When ordered Mg0.25Zn0.75O [Pm, #6] is calculated with MACE-MPA-0 (machine-learned potential), the atomic volume is 12 Å³/atom.

When Fe5Co3Pt2 [P4/mmm] is calculated with DFT-PBE, the atomic volume is 13 Å³/atom.

When K3ClI2 [P-3m1] (+1.2% biaxial strain in the (11-20) plane) is calculated with DFT-PBEsol, the atomic volume is 39 Å³/atom.

We ran MACE-MPA-0 (machine-learned potential) on AlV2O4 [Fd-3m, #227] and found that its atomic volume is 11 Å³/atom. When it is measured, the volume is 9.82 Å³/atom (diffraction).

When Sr2Zr2O3Te3 [Pmmm] is calculated with DFT-PBE, the atomic volume is 25 Å³/atom.

We ran rigid-ion Morse (force field) on Zr2TiO6 [P-3m1] (at 12 GPa) and found that its atomic volume is 10 Å³/atom.

We ran DFT-PBE on ordered Hf0.5Zr0.5O2 [Pmmn, #59] and found that its atomic volume is 11 Å³/atom.

We ran PET-OMAD-S+D3(BJ) (machine-learned potential) on ordered W0.5Mo0.5S2 [C2/m, #12] (pressure: 1.5 GPa) and found that its atomic volume is 16 Å³/atom.

When CaBPF10 [P-62m, #189] is calculated with PET-MAD-S 1.6 (machine-learned potential), the atomic volume is 12 Å³/atom.

We ran PET-OMat-S+D3(BJ) (machine-learned potential) on I-AuBr and found that its atomic volume is 28 Å³/atom. As measured, it has a volume of 27.85 Å³/atom (diffraction).

When AuAlHf2O6 [Pmm2, #25] (pressure: 5 GPa) is calculated with DFT-PBE, the atomic volume is 13 Å³/atom.

When ordered W0.75Mo0.25S2 [Imm2, #44] (-1.5% axial strain in the [100] direction) is calculated with DFT (LDA), the atomic volume is 17 Å³/atom.

When NbPtS2Se2 [C2/m, #12] is calculated with DFT (LDA), the atomic volume is 20 Å³/atom.

We ran PET-OMat-S (machine-learned potential) on SnO2 [C222_1, #20] and found that its atomic volume is 23 Å³/atom. In experiments on SnO2 (P42/mnm), the volume is 11.91 Å³/atom (diffraction).

When ordered Sn0.25Si0.75 [Pmma, #51] (+4.5% axial strain in the [010] direction) is calculated with SevenNet-0 (machine-learned potential), the atomic volume is 24 Å³/atom.

When ordered Hf0.5Ti0.5Ge [Pmma, #51] is calculated with PET-MAD-S 1.6 (machine-learned potential), the atomic volume is 17 Å³/atom.